Simulation summary

crystal	symmetry	case	experimental value	theory	remark	result
AlI3O9	P63	-	-	PBE	-	lattice constant a 9.070 Å; lattice constant c 5.416 Å; density 4.748 g/cm³; mean distance to the nearest neighbour 1.842 Å; mean distance from Al to its 6 nearest neighbours 1.929 Å
Pd2GeSi	Pmn21	(100) surface, 6.9 Å film	-	r2SCAN	-	work function 4.53 eV
GaAs	-	(110) slab, 10.1 Å film	electron affinity 4.07 eV (single crystal, (110) face, photoelectric threshold minus gap)	PBEsol	-	electron affinity 4.26 eV
Al4GaAsSb4	Cm	-	-	r2SCAN	-	electron effective mass 0.23 m_e
InBiTaSbO8	Cm	-	-	PBEsol	-	hole mass (harmonic mean over directions) 2.301 m_e
TiNbAl6	C2/m	point defect Ti_Al⁰ (next to 8 Al, 3 Nb and 1 Ti), 24-atom cell	-	LDA	-	density of states within about 0.4 eV of the Fermi level 0.370 states/eV per atom
Sn2PbO4	P4_2/mbc	-	-	r2SCAN	-	bulk modulus 52 GPa
MgZnPI	P3m1	(11-20) slab, 6.4 Å film	-	PBEsol	-	ionization potential 5.22 eV
In3Cu5O4	P2	(100) slab, 4.5 Å film	-	r2SCAN	doubtful: it includes the strain energy of another functional's geometry	surface energy 0.54 J/m2
Mn3Pt	P6_3/mmc	(0001) slab, 7.9 Å film	-	LDA	doubtful	density of states at the Fermi level 0.506 states/eV per atom
Ta3TiSi8	C222	As substituting for Si (next to 5 Si, 3 Ta and 2 Ti), 6.25% As	-	r2SCAN	-	lattice constant a 8.506 Å; lattice constant b 8.605 Å; lattice constant c 4.776 Å; mean distance from the doped site to its 10 nearest neighbours 2.730 Å; change in volume per atom 1.341 %
In4GaSb4As	Imm2	-	-	SevenNet-0 (machine-learned potential)	-	shear modulus (Hill average) 13.13 GPa; Young's modulus (Hill average) 35.31 GPa; highest zone-centre vibration of the computed cell 187.4 cm⁻¹; energy of mixing from In4GaAs5 and In4GaSb5 in the Imm2 structure 9.777 meV/atom; Poisson's ratio (Hill average) 0.344; Vickers hardness (empirical estimate) 1.983 GPa
CuZnS2	P3m1	-	-	PBE+D4	-	density of states within about 0.2 eV of the Fermi level 0.469 states/eV per atom; mean Fermi velocity 3.936 10⁵ m/s
LiSbTe2	P-421m	-	-	SevenNet-0 (machine-learned potential)	doubtful: it relaxed to a cell whose proportions differ from the given one's by over 8%	shear modulus (Hill average) 7.69 GPa; Young's modulus (Hill average) 20.69 GPa; elastic constant C11 45.04 GPa; elastic constant C12 25.15 GPa; elastic constant C13 16.58 GPa; elastic constant C33 19.70 GPa
InSbTe3	R3m	-	-	optB88-vdW	-	volume 33.6 Å³/atom
Pb6SeTe5	P-3m1	(10-10) slab, 3.9 Å film	-	PBEsol	-	electron affinity 4.06 eV
ordered Hf0.5Zr0.5Se2	P2_1/m	atomically thin sheet, 1 layer	-	HSE06@PBE	-	calculated smallest direct gap 1.282 eV
TiSiC2	P3m1	(11-20) slab, 8.1 Å film	-	RPBE	-	calculated band gap 1.01 eV
NiCu	C2/m	(001) slab, 12.6 Å film	-	r²SCAN+rVV10	-	density of states within about 0.2 eV of the Fermi level 1.094 states/eV per atom
InSbSTe2	R3m	atomically thin sheet, 2 layers	-	PBE+D3(BJ)	doubtful	ionization potential 5.78 eV
GeSiN2O	P2_1	(001) slab, 9.6 Å film	-	WC	-	electron affinity 3.69 eV
Zn5SeTe4	Imm2	(100) surface, 4.2 Å film	-	PBEsol	-	calculated band gap 2.42 eV
ZnSiO3	C2/m	-	-	WC	-	electron effective mass 0.33 m_e
PdPTe	Cm	(010) slab, 3.6 Å film	-	LDA	-	mean distance to the nearest neighbour 2.306 Å; distance between the film's outermost nuclei 3.051 Å; shortest distance between two atoms 2.242 Å
monteponite (CdO)	-	(001) slab, 7.2 Å film	CdO (Fm-3m): mean surface energy 0.5 J/m² (rough surface enthalpy from heat of dissolution of powder, heat of solution calorimetry)	PBE+D3(BJ)	doubtful: it includes the strain energy of another functional's geometry	surface energy 0.91 J/m2
KLaHf2O6	I-42m	-	-	SevenNet-l3i5 (machine-learned potential)	without LO-TO splitting	highest zone-center phonon 781 cm-1
2H epsilon-GaSe	-	-	volume 24.14 Å³/atom (diffraction)	SevenNet-0+D3(BJ) (machine-learned potential)	-	volume 24.8 Å³/atom
CdHgSTe	R3m	-	-	r²SCANh	doubtful: the k-mesh, or the interpolation on it, may be too coarse	calculated band gap 0.27 eV
Ta2MoCo	Fm-3m	-	-	MACE-MPA-0 (machine-learned potential)	without LO-TO splitting	highest zone-center phonon 230 cm-1
AgLiS	Cmcm	-	-	LDA	-	formation energy -0.66 eV/atom
Li4AgCuSb2	R3m	-	-	r²SCAN+D4	-	hole mass (harmonic mean over directions) 0.158 m_e
LiAlO2	P4_12_12	(001) slab, 6.3 Å film	-	PBEsol+D3	-	ionization potential 6.34 eV